Simulation summary

With HSE06, we obtain for Br substituting for Cl in RbMgRhCl6 (space group P312) (1 in 18) a calculated widest gap near the Fermi level of 3.533 eV and a calculated gap between filled and empty levels of 3.533 eV.
With HSE06+D3(BJ), we obtain for HgSb13Se7Te14 (space group R3) a calculated widest gap near the Fermi level of 0.490 eV and a calculated gap between filled and empty levels of 0.000 eV.
With HSE06, we obtain for Sn substituting for P in Zn4P6N12S (space group I-43m) (1 in 12) a calculated widest gap near the Fermi level of 5.044 eV, a calculated gap between filled and empty levels of 0.000 eV, a net spin moment of the cell of 1 μB and a largest spin moment on one atom of 0.090 μB.
Calculations on CsScCdCl6 (space group P312) with HSE06 yield a calculated widest gap near the Fermi level of 5.185 eV and a calculated gap between filled and empty levels of 5.185 eV.
Calculations on AgCuAsO4 (space group I-4) with HSE06 yield a calculated widest gap near the Fermi level of 2.536 eV, a calculated gap between filled and empty levels of 2.536 eV and a largest spin moment on one atom of 0.770 μB.
With HSE06, we obtain for S substituting for O (next to 2 B) in Ca2B2SiO7 (space group P-421m) (1 in 28) a calculated widest gap near the Fermi level of 6.061 eV and a calculated gap between filled and empty levels of 6.061 eV.
Calculations on an indium substitutional on aluminum in YSc2AlO6 (space group R3) (1 in 4) with HLE17 yield a calculated widest gap near the Fermi level of 4.718 eV and a calculated gap between filled and empty levels of 4.718 eV.
Calculations on a neutral cadmium vacancy (site 1 of 8) in Cd8S3Se5 (space group P3m1) (48-atom cell) with HSE06 (remark: doubtful: a hybrid seldom loses a moment, so this one has probably kept a false state from its start) yield a calculated widest gap near the Fermi level of 1.364 eV, a calculated gap between filled and empty levels of 0.000 eV, a net spin moment of the cell of 0.010 μB and a largest spin moment on one atom of 0.080 μB.
Calculations on a phosphorus substitutional on oxygen (3-fold site) in CsOsNO3 (space group Pnma) (1 in 12) with PBEsol (remark: doubtful) yield a calculated widest gap near the Fermi level of 0.994 eV.
With N12, we obtain for a mercury substitutional on indium in delafossite silver indium oxide (space group R-3m) (1 in 7) a calculated widest gap near the Fermi level of 0.429 eV and a calculated gap between filled and empty levels of 0.000 eV. As measured, AgInO2 (R-3m) has an optical gap of 2.1 eV (from a Tauc plot, at an unstated temperature, by diffuse reflectance, on a powder).
With r2SCAN, we obtain for a neutral oxygen vacancy (site 1 of 8) in TiGeO4 (space group Cm) (36-atom cell) a calculated widest gap near the Fermi level of 2.393 eV and a calculated gap between filled and empty levels of 2.393 eV.
With HSE06, we obtain for a neutral In vacancy (site 4 of 7) in In7AlP7As (space group Pm) (32-atom cell) a calculated widest gap near the Fermi level of 0.260 eV and a calculated gap between filled and empty levels of 0.000 eV.
Calculations on a cadmium substitutional on zinc in stannite Ag2ZnSnTe4 (1 in 4) with HSE06 yield a calculated widest gap near the Fermi level of 0.440 eV and a calculated gap between filled and empty levels of 0.440 eV.
With HSE12, we obtain for CuPN2 (space group I-42d) a calculated widest gap near the Fermi level of 3.744 eV and a calculated gap between filled and empty levels of 3.744 eV.
With r2SCAN, we obtain for CdZn4O5 (space group I-4) a calculated widest gap near the Fermi level of 0.777 eV and a calculated gap between filled and empty levels of 0.777 eV.
Calculations on RbSn2Br5 (space group Fmmm) with SOGGA11 yield a calculated widest gap near the Fermi level of 2.282 eV and a calculated gap between filled and empty levels of 2.282 eV. As measured, RbSn2Br5 (I4/mcm) has a band gap of 3.08 eV (powder, diffuse reflectance).
Calculations on the neutral selenium self-interstitial in Cd3Zn3S5Se (space group P1) (24-atom cell) with PBEsol+U yield a calculated widest gap near the Fermi level of 1.031 eV and a calculated gap between filled and empty levels of 1.031 eV.
Calculations on Ag3AsS4 (silver thioarsenate) (space group Pmn21) with HSE06 yield a calculated widest gap near the Fermi level of 1.651 eV and a calculated gap between filled and empty levels of 1.651 eV.
Calculations on In substituting for Al (site 4 of 4) in Ga4Al4As7Sb (space group Cm) (1 in 8) with B3LYP yield a calculated widest gap near the Fermi level of 1.310 eV and a calculated gap between filled and empty levels of 1.310 eV.
With HSE06, we obtain for neutral sodium on the thallium site in Fr2NaTlCl6 (space group Fm-3m) (40-atom cell) (remark: doubtful) a calculated widest gap near the Fermi level of 2.989 eV.
With MGGAC, we obtain for Sn substituting for As (site 2 of 4) in Ga8P3As4Sb (space group Pm) (1 in 8) a calculated widest gap near the Fermi level of 0.973 eV and a calculated gap between filled and empty levels of 0.000 eV.
With r2SCAN, we obtain for BaPdCl4 (space group Pbcn) (remark: doubtful) a calculated widest gap near the Fermi level of 2.953 eV.
With HSE06, we obtain for a nitrogen substitutional on oxygen (site 4 of 5) in MgZn4O5 (space group R3m) (6.67% N) (remark: doubtful) a calculated widest gap near the Fermi level of 1.509 eV, a net spin moment of the cell of 1 μB and a largest spin moment on one atom of 0.524 μB. Experiment gives Zn0.8Mg0.2O (alloy, wurtzite, P63mc) an optical gap of 3.75 eV (film, 300 K, nominal composition, Mg fraction 0.1725 by EDX, Tauc plot of absorption).
Calculations on a chlorine substitutional on fluorine in Tl2GeF6 (thallium hexafluorogermanate) (space group Fm-3m) (1 in 24) with evGW@r2SCAN yield a calculated widest gap near the Fermi level of 7.981 eV and a calculated gap between filled and empty levels of 7.981 eV.
With PBEsol+SOC, we obtain for 3C-gallium phosphide a calculated widest gap near the Fermi level of 1.440 eV and a calculated gap between filled and empty levels of 1.440 eV. Measurements on it find a band gap of 2.26 eV (zinc blende, indirect).
With r2SCAN+D3(BJ), we obtain for a neutral Mo vacancy (site 1 of 2) in BaMo6Te6 (space group P-6) (26-atom cell) a calculated widest gap near the Fermi level of 0.527 eV and a calculated gap between filled and empty levels of 0.000 eV.
With HSE06, we obtain for an arsenic substitutional on nitrogen (site 1 of 8) in In2Ga3Al3N8 (space group R3m) (3.12% As) a calculated widest gap near the Fermi level of 0.955 eV and a calculated gap between filled and empty levels of 0.955 eV.
Calculations on CuP2O4H4 (space group P21/c) with HSE06+D3(BJ) (remark: doubtful) yield a calculated widest gap near the Fermi level of 4.223 eV.
Calculations on a tellurium substitutional on arsenic (site 6 of 6) in GaAl3B2As6 (space group P3m1) (1 in 18) with HSE06 yield a calculated widest gap near the Fermi level of 1.018 eV and a calculated gap between filled and empty levels of 0.000 eV.
Calculations on a rhodium substitutional on magnesium in chalcopyrite magnesium silicon arsenide (1 in 16) with RS-DDH (remark: doubtful) yield a calculated widest gap near the Fermi level of 0.699 eV and a calculated gap between filled and empty levels of 0.699 eV. As measured, undoped MgSiAs2 (I-42d) has a band gap of 1.83 eV.
With r2SCAN, we obtain for an aluminum substitutional on germanium in Ba3GeO5 (space group P-43m) (1 in 4) a calculated widest gap near the Fermi level of 3.446 eV and a calculated gap between filled and empty levels of 0.000 eV.
With AM05, we obtain for B24C5As (space group Cm) (far pair) a calculated widest gap near the Fermi level of 2.364 eV and a calculated gap between filled and empty levels of 0.000 eV.